Computed values

When δ-Ni2Al3 is calculated with DFT (PBE), the D(E) averaged from about 0.2 eV below to about 0.2 eV above E_F is 0.273 states/eV per atom.
When cubic ordered Hf0.75Ti0.25N (space group Pm-3m) is calculated with DFT (LDA), the D(E) averaged from about 0.2 eV below to about 0.2 eV above E_F is 0.367 states/eV per atom.
We ran DFT (PBE) on tetragonal HfRhCoAl intermetallic (space group P4mm) and found that its D(E) averaged from about 0.2 eV below to about 0.2 eV above E_F is 0.563 states/eV per atom and its average v_F is 3.439 10⁵ m/s.
We ran DFT (PBEsol) on trigonal Ga2NP (space group P3m1) (lattice fixed to that of Al2NP) and found that its D(E) averaged from about 0.2 eV below to about 0.2 eV above E_F is 0.080 states/eV per atom.
When hexagonal cobalt telluride (CoTe) (space group P63/mmc) is calculated with DFT (PBEsol), the D(E) averaged from about 0.2 eV below to about 0.2 eV above E_F is 0.790 states/eV per atom, the average v_F is 3.733 10⁵ m/s, the polarization-averaged intraband plasma energy is 4.873 eV, the unscreened plasma frequency along c is 5.075 eV, the orientation-averaged ρλ product is 9.839 10⁻¹⁶ Ω m² and the bulk resistivity × MFP, basal plane is 10.20 10⁻¹⁶ Ω m².
We ran DFT (PBEsol) on CuAl2-type NiZr2 (lattice fixed to that of Zr2Si) and found that its D(E) averaged from about 0.2 eV below to about 0.2 eV above E_F is 1.122 states/eV per atom, its polarization-averaged intraband plasma energy is 3.001 eV, its ab-plane unscreened plasma frequency is 3.107 eV, its unscreened plasma frequency along c is 2.778 eV, its orientation-averaged ρλ product is 13.82 10⁻¹⁶ Ω m² and its bulk resistivity × MFP, basal plane is 13.67 10⁻¹⁶ Ω m².
When cubic Ca3SiN (space group Pm-3m) is calculated with PW91, the D(E) averaged from about 0.2 eV below to about 0.2 eV above E_F is 0.756 states/eV per atom.
When tetragonal Rh2LaB2C (space group I4/mmm) is calculated with DFT (PBEsol), the D(E) averaged from about 0.2 eV below to about 0.2 eV above E_F is 0.369 states/eV per atom, the polarization-averaged intraband plasma energy is 4.442 eV, the ab-plane unscreened plasma frequency is 4.769 eV, the unscreened plasma frequency along c is 3.704 eV, the orientation-averaged ρλ product is 13.52 10⁻¹⁶ Ω m² and the bulk resistivity × MFP, basal plane is 11.90 10⁻¹⁶ Ω m².
When rock-salt HfN (at 10 GPa) is calculated with DFT (PBEsol), the D(E) averaged from about 0.2 eV below to about 0.2 eV above E_F is 0.289 states/eV per atom, the average v_F is 11.38 10⁵ m/s, the polarization-averaged intraband plasma energy is 9.548 eV and the orientation-averaged ρλ product is 6.361 10⁻¹⁶ Ω m². Measurements on HfN (Fm-3m) find a plasma energy of 7.3 eV (film, 295 K, Drude-Lorentz fit to published optical spectra).
When trigonal vanadium tantalum carbide (VTa2C3) (space group P-3m1) is calculated with LAK, the D(E) averaged from about 0.2 eV below to about 0.2 eV above E_F is 0.399 states/eV per atom.
When TiTaSi2 (space group P4/mmm) is calculated with DFT (LDA), the D(E) averaged from about 0.2 eV below to about 0.2 eV above E_F is 0.651 states/eV per atom.
When NbZr2TiN4 (space group P4/mmm) is calculated with PW91, the D(E) averaged from about 0.2 eV below to about 0.2 eV above E_F is 0.408 states/eV per atom.
We ran DFT (PBEsol) on B2 RuGa (space group Pm-3m) and found that its D(E) averaged from about 0.2 eV below to about 0.2 eV above E_F is 0.888 states/eV per atom, its average v_F is 4.823 10⁵ m/s, its polarization-averaged intraband plasma energy is 7.537 eV and its orientation-averaged ρλ product is 5.700 10⁻¹⁶ Ω m².
When hexagonal NbAl2 intermetallic (space group P6/mmm) is calculated with r2SCAN+D3(BJ), the D(E) averaged from about 0.2 eV below to about 0.2 eV above E_F is 0.584 states/eV per atom and the average v_F is 4.433 10⁵ m/s.
When trigonal MoTaCN (space group P3m1) is calculated with BLYP, the D(E) averaged from about 0.2 eV below to about 0.2 eV above E_F is 0.309 states/eV per atom.
When AuCu3-type In3Y (space group Pm-3m) (-4.5% biaxial strain in (001), no Poisson relaxation) is calculated with DFT (r2SCAN), the D(E) averaged from about 0.2 eV below to about 0.2 eV above E_F is 0.425 states/eV per atom, the polarization-averaged intraband plasma energy is 6.500 eV, the ab-plane unscreened plasma frequency is 6.660 eV, the unscreened plasma frequency along c is 6.166 eV, the orientation-averaged ρλ product is 11.61 10⁻¹⁶ Ω m² and the bulk resistivity × MFP, basal plane is 11.08 10⁻¹⁶ Ω m².
We ran DFT (r2SCAN) on tetragonal IrCu2Al3 intermetallic (space group P4/mmm) and found that its D(E) averaged from about 0.2 eV below to about 0.2 eV above E_F is 0.321 states/eV per atom.
We ran MS2 on B1 TiC (at 6 GPa) and found that its D(E) averaged from about 0.2 eV below to about 0.2 eV above E_F is 0.129 states/eV per atom.
We ran DFT (PBEsol) on hexagonal KAu2 intermetallic (space group P6/mmm) and found that its D(E) averaged from about 0.2 eV below to about 0.2 eV above E_F is 0.215 states/eV per atom, its average v_F is 10.04 10⁵ m/s, its polarization-averaged intraband plasma energy is 4.483 eV, its ab-plane unscreened plasma frequency is 5.295 eV, its unscreened plasma frequency along c is 2.054 eV and its orientation-averaged ρλ product is 24.21 10⁻¹⁶ Ω m².
We ran DFT (PBE) on tetragonal RhCuAl2 intermetallic (space group P4/mmm) and found that its D(E) averaged from about 0.2 eV below to about 0.2 eV above E_F is 0.315 states/eV per atom and its average v_F is 6.850 10⁵ m/s.
When BaSi (space group Cmcm) is calculated with DFT (r2SCAN), the D(E) averaged from about 0.2 eV below to about 0.2 eV above E_F is 0.227 states/eV per atom, the polarization-averaged intraband plasma energy is 1.624 eV and the orientation-averaged ρλ product is 80.17 10⁻¹⁶ Ω m².
We ran DFT (PBEsol) on 3R-CaSi2 (space group R-3m) (+1.2% uniaxial strain along [11-20]) and found that its D(E) averaged from about 0.2 eV below to about 0.2 eV above E_F is 0.250 states/eV per atom, its average v_F is 4.124 10⁵ m/s, its polarization-averaged intraband plasma energy is 2.468 eV, its orientation-averaged ρλ product is 38.84 10⁻¹⁶ Ω m², its strain energy is 1.046 meV atom⁻¹ and its axial stress under uniaxial loading (tensile positive) is 1.297 GPa.
When B20 AlPt (at 6 GPa) is calculated with DFT (PBE), the D(E) averaged from about 0.2 eV below to about 0.2 eV above E_F is 0.157 states/eV per atom.
When AlB2-type HfB2 (space group P6/mmm) (-0.8% [0001] uniaxial strain) is calculated with DFT (PBEsol), the D(E) averaged from about 0.2 eV below to about 0.2 eV above E_F is 0.102 states/eV per atom, the polarization-averaged intraband plasma energy is 4.697 eV, the ab-plane unscreened plasma frequency is 4.811 eV, the unscreened plasma frequency along c is 4.461 eV, the orientation-averaged ρλ product is 22.05 10⁻¹⁶ Ω m² and the bulk resistivity × MFP, basal plane is 20.91 10⁻¹⁶ Ω m².
When B2 GaNi (space group Pm-3m) is calculated with DFT (PBEsol), the D(E) averaged from about 0.2 eV below to about 0.2 eV above E_F is 0.425 states/eV per atom, the average v_F is 7.037 10⁵ m/s, the VRH shear modulus G is 48.50 GPa, the Young's modulus (Voigt–Reuss–Hill average) is 133.3 GPa, the elastic stiffness coefficient c11 is 198.8 GPa and the elastic stiffness coefficient c12 is 165.5 GPa.
When C15 Mo2Zr (space group Fd-3m) (+2.4% biaxial strain in (001), no Poisson relaxation) is calculated with RPBE, the D(E) averaged from about 0.2 eV below to about 0.2 eV above E_F is 0.572 states/eV per atom.
We ran revPBE on cubic HgGa2 intermetallic (space group Fm-3m) and found that its D(E) averaged from about 0.2 eV below to about 0.2 eV above E_F is 0.367 states/eV per atom, its elastic stiffness coefficient c11 is 38.20 GPa, its elastic stiffness coefficient c12 is 35.17 GPa and its elastic stiffness coefficient c44 is -2.75 GPa.
We ran DFT (PBEsol) on cubic Li2PdGa intermetallic (space group F-43m) and found that its D(E) averaged from about 0.2 eV below to about 0.2 eV above E_F is 0.358 states/eV per atom, its average v_F is 8.657 10⁵ m/s, its VRH shear modulus G is 31.61 GPa, its Young's modulus (Voigt–Reuss–Hill average) is 83.36 GPa, its elastic stiffness coefficient c11 is 93.42 GPa and its elastic stiffness coefficient c12 is 68.14 GPa.
When CaNiCl3 (space group Pm-3m) is calculated with DFT (PBE), the D(E) averaged from about 0.2 eV below to about 0.2 eV above E_F is 0.329 states/eV per atom.
When hcp Re (space group P63/mmc) is calculated with DFT (PBEsol), the D(E) averaged from about 0.2 eV below to about 0.2 eV above E_F is 0.783 states/eV per atom, the polarization-averaged intraband plasma energy is 7.736 eV, the ab-plane unscreened plasma frequency is 7.115 eV, the unscreened plasma frequency along c is 8.849 eV, the orientation-averaged ρλ product is 5.835 10⁻¹⁶ Ω m² and the bulk resistivity × MFP, basal plane is 6.864 10⁻¹⁶ Ω m².
We ran DFT (r2SCAN) on trigonal Ti2AgAl intermetallic (space group P3m1) (remark: doubtful) and found that its D(E) averaged from about 0.2 eV below to about 0.2 eV above E_F is 0.488 states/eV per atom.
When LaAlSi (space group P-6m2) (on the lattice of SrAlSi) is calculated with DFT (r2SCAN) (remark: doubtful), the D(E) averaged from about 0.2 eV below to about 0.2 eV above E_F is 0.286 states/eV per atom.